Simulation summary

When unstrained Si (Fd-3m) is measured, the smallest direct gap is 3.4 eV (298 K, at Γ).
Task: estimate the SCC-DFTB (tight binding) result for hexagonal diamond Si ((0001) plane strained biaxially by +3%).
Answer: calculated direct gap Eg,dir 0.797 eV

As measured, unstrained BeTe (zinc blende, F-43m) has a smallest direct gap of 4.1 eV (300 K, optical reflection).
Task: estimate the PBEsol result for B3 BeTe ((110) biaxial strain, ε∥ = +3.6%, ε⊥ = 0).
Answer: calculated direct gap Eg,dir 3.029 eV

Measurements on unstrained ZnTe (F-43m) find a band gap of 2.26 eV.
Q: What does GW (G₀W₀@PBE) give for ZnTe (F-43m) (-1.5% biaxial strain in the (110) plane)?
A: The calculated direct gap Eg,dir is 2.278 eV.

Q: What does WC give for ordered ZnS0.5Te0.5 (P3m1)?
A: The calculated direct gap Eg,dir is 0.206 eV.